Calculated properties

When In2AlGa3As6 (C2) is calculated with PBEsol, the ΔEf is -0.28 eV/atom.
We ran PBEsol on Au replacing Fe in a sheet of FeS (25% Au) and found that its N(E) within ~0.4 eV of EF is 0.776 states/eV per atom.
We ran PBE on the (110) surface of HfZr2CN2 (I4mm) (4.6 Å film) and found that its E_vac − EF is 2.61 eV.
We ran PBEsol on Ti₂Pt₂GeSi (R3m) and found that its lowest Γ-point phonon frequency excluding acoustic modes (imaginary reported as negative) is 90.24 cm-1.
We ran HSE06 on an AlNbO₄(0 1 0) slab (Pbcn) (5.6 Å film) and found that its EA is 3.08 eV.
In the lab, AlN (wurtzite, P63mc) shows an electron affinity of 1.9 eV (298 K). We ran HSE06@PBE on a B1 AlN(0 0 1) slab (8.1 Å film) and found that its EA is 1.22 eV.
We ran PBEsol on a LiMgAs(1 0 0) slab (P4/nmm) (11.8 Å film) and found that its calculated bandgap is 0.00 eV.
As measured, Si (Fd-3m) has a vacancy formation energy of 3.6 eV (EPR). When a neutral vacancy in Si-III (32-atom cell, from the pure elements) is calculated with spline MEAM (force field), the formation enthalpy is 2.22 eV.
We ran PBE+D3 on a sheet of La₂PI₂ (P-3m1) (1 layer) and found that its E_vac − EF is 4.30 eV.
We ran r²SCAN+rVV10 on BiSbTe₃ (R3m) and found that its calculated bandgap is 0.22 eV.
We ran PBEsol on Sc₄AlN₅ (C2/m) (remark: doubtful: the gap is so narrow that the bands may be crossed or inverted) and found that its calculated bandgap is 0.10 eV.
In experiments on NiPS3 (C2/m), the ionisation energy is 6.2 eV (UV photoelectron spectroscopy). When a sheet of NiPS₃ (C2/m) (2 layers) is calculated with r²SCAN (remark: not the ground state), the ionization potential (IP) is 5.62 eV.